Computed values

Zn2SSe (space group P63mc), Al substituting for Zn (next to 1 S and 3 Se), 1 in 16 by r²SCAN => lattice constant a 3.925 Å, lattice constant c 12.79 Å, mean distance from the doped site to its 4 nearest neighbours 2.377 Å, change in volume per atom 1.054 %
MgBe3O4 (space group No. 8) by PBEsol+D3(BJ) (remark: doubtful: it includes the strain energy of another functional's geometry) => formation energy -2.66 eV/atom
YNiSb (space group F-43m), neutral Sb vacancy, 24-atom cell by r²SCAN => mean outward shift of the defect site's first shell of neighbours 0.161 Å, largest shift of a host atom 0.161 Å
YSc5N6 (space group No. 12), neutral vacancy on the N sublattice (V(N)) (next to 6 Sc), 36-atom cell by r²SCAN => mean outward shift of the defect site's first shell of neighbours 0.089 Å, largest shift of a host atom 0.106 Å
L10 NiFe by r²SCAN => density of states within about 0.4 eV of the Fermi level 0.565 states/eV per atom, spin polarisation near the Fermi level -52.74 %, largest spin moment on one atom 2.882 μB [experiment: NiFe (alloy, Fm-3m): ordered moment = 2.6 μB (for Fe, neutron diffuse scattering)]
Na3YIn2S6 (space group C2/m) by LDA (remark: doubtful) => hole mass (harmonic mean over directions) 1.407 m_e
NbSiC2 (space group Cm) by PBE => density of states within about 0.4 eV of the Fermi level 0.344 states/eV per atom
(111) bcc Fe surface, 12.1 Å film by PBEsol => magnetic moment 2.35 μB/atom
WMoO4 (space group Cm), sheet, 1 layer by PBE+D3(BJ) => cleavage energy 0.45 J/m2
Na2Be3S4 (space group No. 187), neutral vacancy on the Na sublattice (V(Na)) (12-fold site), 27-atom cell, from the pure elements by MACE-MPA-0 (machine-learned potential) => formation energy 1.82 eV
(11-20) InGaPAs surface (space group No. 156), 8.1 Å film by HSEsol => calculated band gap 2.07 eV
GaAlPSb (space group P3m1), (11-20) surface, 4.1 Å film by HSE06 => ionization potential 5.89 eV
(100) La4N2Se3 surface (space group No. 58), 14.4 Å film by HSEsol => calculated band gap 1.15 eV
SnGe3Si2N8 (space group Pm), neutral Ge vacancy (site 2 of 3), 28-atom cell, from the pure elements by optB88-vdW (remark: doubtful: it includes the strain energy of another functional's geometry) => formation energy 8.74 eV
ScAl2BiO6 (space group No. 146) by MACE-MPA-0 (machine-learned potential) => bulk modulus 148 GPa
(001) Au4Ag surface (space group No. 71), 14.7 Å film by PBEsol (remark: doubtful: it includes the strain energy of another functional's geometry) => surface energy 1.18 J/m2